When monoclinic ScTi$_4$N$_5$ (scandium titanium nitride) (C2/m) is calculated with r2SCAN meta-GGA, the volume is 10 Å³/atom.
Experimentally, CaAl2O4 (P21/c) has a volume of 12.73 Å³/atom (diffraction). We ran r2SCAN meta-GGA on monoclinic CaAl$_2$O$_4$ (calcium aluminum oxide) (P2$_1$/m) and found that its volume is 10 Å³/atom.
Experiment gives Ga2CaO4 (P21/c) a volume of 13.29 Å³/atom (diffraction). When CaFe2O4-type Ga$_2$CaO$_4$ is calculated with r2SCAN meta-GGA, the volume is 10 Å³/atom.
When W3Mo13 (Amm2) is calculated with r2SCAN meta-GGA, the volume is 16 Å³/atom.
When monoclinic Mg$_3$WO$_6$ (magnesium tungsten oxide) (P2$_1$/c) is calculated with r2SCAN meta-GGA, the volume is 10 Å³/atom.
When tetragonal YCoC (yttrium cobalt carbide) (P4$_2$/mmc) is calculated with r2SCAN meta-GGA, the volume is 15 Å³/atom.
When ZrNi2Al5 (I4/mmm) is calculated with r2SCAN meta-GGA, the volume is 14 Å³/atom.
We ran r2SCAN meta-GGA on antiperovskite TlTi$_3$C and found that its volume is 15 Å³/atom.
Measurements on InPO4 (Cmcm) find a volume of 11.75 Å³/atom (diffraction). We ran r2SCAN meta-GGA on hexagonal InPO$_4$ (P6$_2$22) and found that its volume is 18 Å³/atom.
When Zr3Co (Cmcm) is measured, the volume is 19.83 Å³/atom (diffraction). We ran r2SCAN meta-GGA on orthorhombic Zr$_3$Co intermetallic (Cmcm) and found that its volume is 20 Å³/atom.
We ran r2SCAN+rVV10 on tetragonal BeSiSb$_2$ (I-42d) and found that its volume is 24 Å³/atom.
Measurements on Ta2Te3 (C2/m) find a volume of 25.83 Å³/atom (diffraction). We ran r2SCAN+rVV10 on monoclinic Ta$_2$Te$_3$ (tantalum telluride) (C2/m) and found that its volume is 26 Å³/atom.
We ran r2SCAN meta-GGA on Sc2Hf3N4 (P-3m1) and found that its volume is 13 Å³/atom.
When Al2Si2O7 (C2/c) is calculated with r2SCAN meta-GGA, the volume is 11 Å³/atom.
When CrNi8 (I4/mmm) is calculated with r2SCAN+rVV10, the volume is 11 Å³/atom.
When tetragonal Ti$_2$C (titanium carbide) (P4$_2$/mnm) is calculated with r2SCAN meta-GGA, the volume is 13 Å³/atom.
As measured, NbO2 (I41/a) has a volume of 11.72 Å³/atom (diffraction). We ran r2SCAN meta-GGA on rutile NbO$_2$ and found that its volume is 12 Å³/atom.
When cubic Nb$_6$SnSb (niobium tin antimonide) (Pm-3) is calculated with r2SCAN meta-GGA, the volume is 19 Å³/atom.
In experiments on SrZnO2 (Pnma), the volume is 13.90 Å³/atom (diffraction). When trigonal SrZnO$_2$ (strontium zinc oxide) (P3$_1$21) is calculated with r2SCAN meta-GGA, the volume is 15 Å³/atom.
In experiments on Ba2SiO4 (Pnma), the volume is 15.84 Å³/atom (diffraction). When orthorhombic Ba2SiO4 (Pnma) is calculated with r2SCAN meta-GGA, the volume is 16 Å³/atom.
Experimentally, MnSrO3 (P63/mmc) has a volume of 11.64 Å³/atom (diffraction). We ran r2SCAN meta-GGA on cubic MnSrO$_3$ and found that its volume is 11 Å³/atom.
When TbAl2Ge2 (P-3m1) is measured, the volume is 20.72 Å³/atom (diffraction). When trigonal TbAl$_2$Ge$_2$ (terbium aluminum germanide) (P-3m1) is calculated with r2SCAN meta-GGA, the volume is 21 Å³/atom.
We ran r2SCAN meta-GGA on TiNiCu (I4mm) and found that its volume is 13 Å³/atom.
When Mn2FeAl3 (P4/mmm) is calculated with r2SCAN meta-GGA, the volume is 13 Å³/atom.
When ZrBa2O4 (I4/mmm) is measured, the volume is 17.16 Å³/atom (diffraction). When K2NiF4-type ZrBa$_2$O$_4$ is calculated with r2SCAN meta-GGA, the volume is 17 Å³/atom.
When orthorhombic BaMg$_5$Tl$_2$ intermetallic (Immm) is calculated with r2SCAN meta-GGA, the volume is 28 Å³/atom.
When monoclinic Hf$_3$SnO$_8$ (hafnium tin oxide) (P2) is calculated with r2SCAN meta-GGA, the volume is 12 Å³/atom.
When trigonal Sc$_2$WO$_6$ (scandium tungsten oxide) (P321) is calculated with r2SCAN meta-GGA, the volume is 12 Å³/atom.
When GaAgTe2 (I-42d) is measured, the volume is 29.51 Å³/atom (diffraction). When chalcopyrite GaAgTe$_2$ is calculated with r2SCANh, the volume is 31 Å³/atom.
In experiments on Al2O3 (R-3c), the volume is 8.50 Å³/atom (diffraction). When corundum (Al$_2$O$_3$) is calculated with r2SCAN meta-GGA, the volume is 8 Å³/atom.
When Nb2GaC MAX phase (P63/mmc) is calculated with r2SCAN meta-GGA, the volume is 14 Å³/atom.
In experiments on YIr2Si2 (P4/nmm), the volume is 16.12 Å³/atom (293 K, diffraction). We ran r2SCAN meta-GGA on YIr2Si2 (P4/nmm) and found that its volume is 17 Å³/atom.